Within r²SCAN+rVV10, AsBa2 [Fm-3m, #225] is found to have a volume of 39.6 Å³/atom. Experimentally, AsBa2 (I4/mmm) has a volume of 38.07 Å³/atom (diffraction).
AgBa3Sr2 [Immm, #71] was studied in r2SCAN, where its volume equals 56.7 Å³/atom.
AsFeORa [P4/nmm, #129] was studied in r2SCAN, where its volume equals 23.8 Å³/atom.
Within r2SCAN, Ba2Zn [Cmc21, #36] is found to have a volume of 45.6 Å³/atom.
CdSb (cadmium monoantimonide) [Pbca, #61] was studied in revTPSS, where its volume equals 28.6 Å³/atom. Experiment gives it a volume of 28.46 Å³/atom (diffraction).
Within BEEF-vdW, CsCl-type CoTi is found to have a volume of 13.4 Å³/atom.
MgPaRb2S4 [P2/m, #10] was studied in r²SCAN+rVV10, where its volume equals 26.4 Å³/atom.
LaYGaGe [Amm2] was studied in r2SCAN, where its volume equals 25.5 Å³/atom.
NPuScSe2 [P4/nmm, #129] was studied in r2SCAN, where its volume equals 20.5 Å³/atom.
Within r2SCAN, CrNi3Pd4 [C2/m] is found to have a volume of 13.3 Å³/atom.
rhombohedral dibismuth triselenide [R-3m, #166] was studied in HSE06, where its volume equals 31.1 Å³/atom. In the lab, it shows a volume of 28.38 Å³/atom (diffraction).
AuO6PtSb [C2/c, #15] was studied in r2SCAN, where its volume equals 12.4 Å³/atom.
Ce2H4Se [R-3m, #166] was studied in r2SCAN, where its volume equals 14.7 Å³/atom.
La6IO12 [R-3] was studied in r2SCAN, where its volume equals 16.4 Å³/atom.
Within r²SCAN+rVV10, Cs2NaPuCl6 [Fm-3m] is found to have a volume of 31.3 Å³/atom.
AlGe2Sr3 [Pnma, #62] was studied in r2SCAN, where its volume equals 30.4 Å³/atom.
LiAgCoF6 [C2/c] was studied in r²SCAN+U, where its volume equals 11.9 Å³/atom.
Within r2SCAN, BCl14Zr6 [Cmce, #64] is found to have a volume of 25.3 Å³/atom. When it is measured, the volume is 24.75 Å³/atom (diffraction).
Sr8N4F3 [C2/m] was studied in r2SCAN, where its volume equals 20.4 Å³/atom.
In2Mn3O8 [P-1, #2] was studied in r²SCAN+U, where its volume equals 11.4 Å³/atom.
PuNCl [R-3m] was studied in r²SCAN+rVV10, where its volume equals 19.8 Å³/atom.
Within r2SCAN, FePd14V [P4/mmm, #123] is found to have a volume of 14.7 Å³/atom.
AuBa2Mg [R3m, #160] was studied in r²SCAN+rVV10, where its volume equals 41.3 Å³/atom.
Within r2SCAN, RbPu2O6 [P-1] is found to have a volume of 19.3 Å³/atom.